First-principles data

According to SevenNet-l3i5+D3(BJ) (machine-learned potential), Hg2Cd3MgS6 (P3m1) (+0.8% strain applied along the [11-20] axis) (remark: without LO-TO splitting) has a highest phonon wavenumber at q = 0 (without LO–TO splitting) of 343 cm⁻¹. According to r2SCAN, Sn2CuNiCo (P3m1) has a cell parameter a of 4.175 Å, a length of lattice vector c of 5.148 Å, a volumetric mass density of 8.943 g/cm3, a ⟨d_NN⟩ of 2.510 Å, a distance from copper to the closest atom in its first coordination shell of 2.565 Å and a longest Cu–X distance (X = first-shell neighbor) of 2.897 Å. According to PBEsol, Zn3Cd2SnTe6 (P3m1) has a CBM effective mass of 0.70 m0. According to PBEsol+U, ErNbAl4 (F-43m) has an average volume per atom of 17 Å3/atom. According to PET-MAD-S 1.6 (machine-learned potential), cubic perovskite rubidium trifluorozincate (Pm-3m) has an average κ_L at room temperature of 3.589 W m⁻¹ K⁻¹ and a lattice thermal conductivity (κ_xx + κ_yy + κ_zz)/3 at room temperature with one isotope per element of 3.611 W m⁻¹ K⁻¹. At the r2SCAN level, TaNb2Mo5 (I4/mmm) shows a density of electronic states g(E) within roughly 0.2 eV on either side of the Fermi level of 0.513 states/eV per atom. At the PET-OMAD-S (machine-learned potential) level, ZnSbAs2 (Cm) shows a lowest zone-centre optic mode frequency (negative when imaginary) of 51.92 cm⁻¹. At the r2SCAN level, PtNiCu6 (P4/mmm) shows a formation energy per atom of -0.1 eV per atom. According to HSE06, InNa2CsCl6 (R3) has a calculated energy gap of 5.0 eV. According to M06-SX, Al2S2Se (Imm2) has a calculated energy gap of 2.4 eV. According to rVV10, MoTi2Ge2Si4 (C222) has a density of electronic states g(E) within roughly 0.2 eV on either side of the Fermi level of 0.328 states/eV per atom. According to r2SCAN, Bi2GeO5 (Cmc21) (+1% biaxial strain in the (001) plane) has a cell parameter a of 15.88 Å, a unit-cell edge length b of 5.574 Å, a length of lattice vector c of 5.380 Å, a volumetric mass density of 7.958 g/cm3, a ⟨d_NN⟩ of 1.956 Å and a distance from oxygen to the closest atom in its first coordination shell of 1.735 Å. When Bi2GeO5 (Cmc21) is measured, a = 15.667, b = 5.493, c = 5.376 Å (diffraction, on the paper's own axes). According to GW (G0W0@r2SCAN), CuMgP (F-43m) has a calculated energy gap of 1.2 eV. At the HISS level, MoZn4 (Im-3m) (remark: doubtful) shows a lowest zone-centre optic mode frequency (negative when imaginary) of 40.07 cm⁻¹. According to PBEsol, AuPdYMg (F-43m) has a Debye characteristic temperature from elastic data of 191.4 K. At the HSE06 level, Al2MgSe4 (I-42m) (remark: doubtful) shows a hole eff. mass (directional harmonic avg.) of 0.942 m0. At the r2SCAN level, BaNd3N (Pm-3m) shows a formation energy per atom of -0.4 eV per atom. At the r2SCAN level, Pb4SnSeTe4 (C2/m) (+2% strain applied along the [001] axis) shows an average volume per atom of 33 Å3/atom. According to AM05, BNbO4 (F-43m) has a calculated energy gap of 4.5 eV. According to PBEsol+SOC, rock-salt indium(II) selenide ((001)-plane biaxial strain: +0.75%) has a lowest zone-centre optic mode frequency (negative when imaginary) of 89.46 cm⁻¹. At the HSEsol level, anti-Ruddlesden–Popper Bi2Ca4O shows a calculated energy gap of 1.5 eV. At the optB86b-vdW level, Ca4Pd4ZnCd (C2/m) shows a density of electronic states g(E) within roughly 0.2 eV on either side of the Fermi level of 0.415 states/eV per atom. At the r2SCAN level, MgZnS2 (Pmmn) shows a calculated minimum direct band gap of 1.949 eV. According to PBEsol, InScNa2Br6 (R3) has a calculated energy gap of 2.1 eV.